First-principles data

According to DFT (r2SCAN), TaHfB2 in Amm2, No. 38 has a V/N of 12.0 A^3/atom.

At the DFT (r2SCAN) level, HgBa2O2Cl2 in C2/m, No. 12 shows an electron density-of-states effective mass of 0.67 m_0, a DOS effective mass md* for holes of 11.26 m_0, a minimum interband spacing to the next-higher band over near-edge electron states of 1.12 eV, a minimum directional electron effective mass of 0.68 m_0, a heaviest principal electron mass of 0.71 m_0 and a splitting between the spin-up and spin-down conduction band minima of 0.00 eV.

According to DFT (r2SCAN), Ga2Co5Sm2 in R-3m, No. 166 has a compression modulus of 116 GPa.

According to a calculation of effective masses (r2SCAN on HSE06's structure, without spin-orbit coupling), CdMgGe2P4 in I-4, No. 82 has an energy separation between the VBM and the opposite-spin valence band edge of 0.00 eV.

According to DFT (r2SCAN), Cd3AgSc4 in P4/mmm, No. 123 has a V/N of 21.4 A^3/atom.

According to DFT (r2SCAN), delta-molybdenum mononitride in P63mc, No. 186 has a V/N of 10.0 A^3/atom. Experimentally, it has a volume of 10.01 Å³/atom (diffraction).

At the band alignment in G0W0 (on r2SCAN's bands) level, the (10-14) surface of calcite-type AlBO3 in R-3c shows a G₀W₀ ionisation potential (IP) of 10.26 eV and an electron affinity χ of the lowest-energy surface from G_0W_0 of 0.81 eV.

At the r2SCAN+rVV10 level, rock-salt scandium antimonide shows a direction-averaged CLTE at 300 K (full QHA with r2SCAN) of 10.9 10⁻⁶/K and a r²SCAN fraction of the positive part of CTE(300 K) compensated by modes with γi < 0 of 1 %.

At the DFT (r2SCAN) level, a (100)-oriented surface of Lu12Sb3AsO28 in C2/m, No. 12 shows a surface energy per unit area of 1.34 J m⁻².

At the r2SCAN+rVV10 level, a (210)-oriented surface of ordered Hf0.5Zr0.5Tc in Fm-3m, No. 225 shows a surface energy per unit area of 2.97 J m⁻².

According to DFT (r2SCAN), Sn5La2 in Cmmm, No. 65 has a volumetric mass density of 7.25 g cm⁻³, a ΔE vs. competing phases of -7 meV per atom, a cohesive energy Ec of 4.09 eV atom⁻¹ and a D(EF) of 0.36 per eV per atom.

According to DFT (r2SCAN), the (0001) surface of NiSi64 in R-3m (no spin) (remark: may be polar) has a surface energy per unit area of 1.64 J m⁻².

According to DFT (r2SCAN), a (001)-oriented surface of Mo2Ti4Si5 in Ibam, No. 72 has a surface energy per unit area of 2.07 J m⁻².

At the DFT (r2SCAN) level, Zn2Pd3Pr in P6/mmm, No. 191 shows a compression modulus of 125 GPa.

According to DFT (r2SCAN), Ga7BiSi8O28 in P1, No. 1 has a shear modulus of 62 GPa and a tensile modulus of 158 GPa.

According to DFT (r2SCAN), a (110)-oriented surface of CoThBC in P4/nmm, No. 129 (non-spin-polarized) has a work function Φ of 3.01 eV.

According to RPBE, the (110) surface of Heusler Co2FeSn in Fm-3m (remark: on (110), next to Co and Fe) has a RPBE dissociative adsorption energy of H2 (adjacent fragments) of -0.51 eV.

At the r2SCAN+rVV10 level, Ge2Se3 in P21/c shows a volumetric mass density of 4.89 g cm⁻³, a ΔE vs. competing phases of 37 meV per atom and a cohesive energy Ec of 3.49 eV atom⁻¹.

At the DFT (r2SCAN) level, Cu2CdGeS4 in Pc shows a volumetric mass density of 4.61 g cm⁻³, a ΔE vs. competing phases of 9 meV per atom and a cohesive energy Ec of 3.57 eV atom⁻¹. In the lab, Cu2CdGeS4 (orthorhombic, Pmn21) shows a density of 4.6 g/cm³ (calculated from X-ray cell).

According to the study of a defect in HSE06 (with r2SCAN+rVV10's lattice and size correction), Ge on C's site in C6O3N6 in P63/m has an EC − ED (HSE06) of 1.12 eV and a deepest defect level from the nearest band edge (HSE06) of 1.12 eV.

According to HSEsol, CrAl15Sb12As4 in R3m has a maximum local magnetic moment of 3.42 Bohr magnetons and a saturation magnetisation μ_0M_s of 0.00 T.

At the DFT (r2SCAN) level, a dilute S solute in Hf5TaC4 in C2/m shows an E_sol(S_C) of -2.27 eV, a C-site substitutional solution enthalpy of S at solute saturation of 1.30 eV and a volume change per S atom substituting for C of 10.1 Å3.

At the DFT (r2SCAN) level, hafnium oxysulfide in P213, No. 198 shows a compression modulus of 151 GPa.

At the r2SCAN+rVV10 level, PdBi7Sb24S48 in P1, No. 1 shows a V/N of 24.9 A^3/atom.